PBEsol predicts that CdCl2-type Cl₂Co in R3̄m (remark: of the electrons alone, at long wavelengths) has an index of refraction (n) of 3.39 and a linear birefringence of 2.64. In the lab, it shows a refractive index of 1.51 (at 630 nm).
r²SCAN0 predicts that BaHo₂ZnO₅ (barium holmium zinc oxide) in Pnma (remark: of the electrons alone, at long wavelengths) has an index of refraction (n) of 1.96 and a linear birefringence of 0.0152.
r²SCAN with independent particles and HSE06's gap, at long wavelengths predicts that alpha-BeO (geometry: r2SCAN) has an index of refraction (n) of 1.68 and a linear birefringence of 0.0130. Experimentally, it has a refractive index of 1.725 (bromellite) and a size of the birefringence of 0.015 (bromellite, at 589 nm).
r²SCAN with spin-orbit coupling, by independent particles and with the shift to HSE06's gap, at long wavelengths predicts that AlSb in F-43m (on the r2SCAN+rVV10 structure) has an index of refraction (n) of 3.15 and a linear birefringence of 0.000. Measurements on it find a refractive index of 3.1 (at 10000 nm, 300 K, transmission and reflectance).
LDA gives Ba₄NaO₁₂Sb₃ in Im3̄m (remark: of the electrons alone, at long wavelengths) an index of refraction (n) of 2.09 and a linear birefringence of 0.000.
r²SCAN+D3 predicts that rock-salt CaS in Fm-3m (remark: of the electrons alone, at long wavelengths) has an index of refraction (n) of 2.15 and a linear birefringence of 0.000.
r²SCAN with independent particles and HSE06's gap, at 589 nm gives CdIn2S4 in Fd-3m (on the r2SCAN structure) an index of refraction (n) of 2.66 and a linear birefringence of 0.000. In the lab, it shows a refractive index of 2.55.
HSE06+D3 gives siderite (CFeO₃) (remark: D3 may have made this false; of the electrons alone, at long wavelengths) an index of refraction (n) of 1.79 and a linear birefringence of 0.222. In the lab, CFeO3 (R-3c) shows a refractive index of 1.789 (calcite type, geometric mean of ordinary (twice) and extraordinary indices) and a size of the birefringence of 0.242 (siderite, at 589 nm).
B3LYP gives brown phase BaCuNd₂O₅ (remark: of the electrons alone, at long wavelengths) an index of refraction (n) of 2.11 and a linear birefringence of 0.0474.
revPBE predicts that α-BLi₃O₃ (remark: of the electrons alone, at long wavelengths) has an index of refraction (n) of 1.61 and a linear birefringence of 0.0820.
BLYP gives Mg2Si in Fm-3m (remark: of the electrons alone, at long wavelengths) an index of refraction (n) of 3.91 and a linear birefringence of 0.000. As measured, it has a refractive index of 4 (at 550 nm, approximate value).
LDA gives tetragonal spinel LiZnNbO4 in P4322 (remark: of the electrons alone, at long wavelengths) an index of refraction (n) of 2.15 and a linear birefringence of 0.0419.